Simulation summary

DFT-HSE06 run on B2O6ScSm (space group R-3) finished: volume per atom = 11.3 Å3/atom
DFT-r2SCAN run on apatite-type Ba10O24P6S finished: volume per atom = 17.1 Å3/atom [measured: volume = 17.00 Å³/atom (diffraction)]
r2SCAN+rVV10 run on As3Ga4P (space group P-43m) finished: volume per atom = 21.9 Å3/atom
DFT-r2SCAN run on Zr6ZnTe2 (space group P-62m) finished: volume per atom = 21.8 Å3/atom
DFT-r2SCAN run on In11S16 (space group P-4m2) finished: volume per atom = 24.0 Å3/atom
DFT-r2SCAN run on MgO6Sb2 (space group P-31m) finished: volume per atom = 11.7 Å3/atom [measured: MgO6Sb2 (P42/mnm): volume = 10.97 Å³/atom (diffraction)]
DFT-r2SCAN run on Li4Sn (space group R-3m) finished: volume per atom = 18.0 Å3/atom
DFT-r2SCAN run on Cd3Cl3P (space group Pm) finished: volume per atom = 30.1 Å3/atom [measured: Cd3Cl3P (P-3m1): volume = 25.71 Å³/atom (diffraction)]
r2SCAN+rVV10 run on Au6ORb12 (space group R-3) finished: volume per atom = 43.2 Å3/atom
r2SCAN+rVV10 run on wurtz-stannite Ag2GeHgS4 (space group Pmn2_1) finished: volume per atom = 22.7 Å3/atom
DFT-r2SCAN run on Ge4Sc2Zr3 (space group P2_1/c) finished: volume per atom = 19.7 Å3/atom
r2SCAN+rVV10 run on KO2Tl (space group R-3m) finished: volume per atom = 15.5 Å3/atom
r2SCAN+rVV10 run on Al2S4Sr (space group R-3m) finished: volume per atom = 23.3 Å3/atom
HSE06+D3 run on B1 CdS finished: volume per atom = 19.4 Å3/atom [measured: CdS (F-43m): volume = 24.81 Å³/atom (diffraction)]
r2SCAN+rVV10 run on ScTe (space group Fm-3m) finished: volume per atom = 25.1 Å3/atom [measured: ScTe (P63/mmc): volume = 24.71 Å³/atom (293 K, diffraction)]
DFT-r2SCAN run on Ni2Sc7Te2 (space group Imm2) finished: volume per atom = 21.5 Å3/atom
r2SCAN+U run on CaFeLaO6Sb (space group P2_1) finished: volume per atom = 12.7 Å3/atom
DFT-r2SCAN run on Ca3YZn4 (space group Amm2) finished: volume per atom = 25.2 Å3/atom
DFT-r2SCAN run on BiSSbTe2 (space group R3m) finished: volume per atom = 32.2 Å3/atom
r2SCAN+U run on CuO6SbV (space group Pc) finished: volume per atom = 10.6 Å3/atom
DFT-r2SCAN run on CuHf2Pd3 (space group P4mm) finished: volume per atom = 16.4 Å3/atom
r2SCAN0 run on Sr12Al14O33 (space group P1) finished: volume per atom = 15.7 Å3/atom
DFT-HSE06 run on AlBBaO4 (space group R3) finished: volume per atom = 13.5 Å3/atom
DFT-r2SCAN run on GeHf3N (space group Cmcm) finished: volume per atom = 16.1 Å3/atom